With PBE, we obtain for BaCO₃ [#160] (+1.5% uniaxial strain along [0001]) an E_strained − E_unstrained of 0.272 meV/atom and a uniaxial stress (+ tensile, − compressive) of 0.369 GPa. With PBEsol, we obtain for PtCu3 [Pm-3m] a mean density of states in a window of roughly ±0.2 eV centred on EF of 0.449 states/eV per atom, a G_VRH of 64.74 GPa, a Hill Young's modulus EH of 175.1 GPa, a C11 of 243.9 GPa, a C12 of 174.1 GPa and a C44 of 97.80 GPa. Calculations on TiTaWC₃ [#107] with PET-OMat-S (machine-learned potential) yield an E_f of -0.49 eV per atom. With r2SCAN, we obtain for ZnO [F-43m] a volume per atom of 11.9 A^3/atom. In the lab, ZnO (P63mc) shows a volume of 11.90 Å³/atom (298 K, diffraction).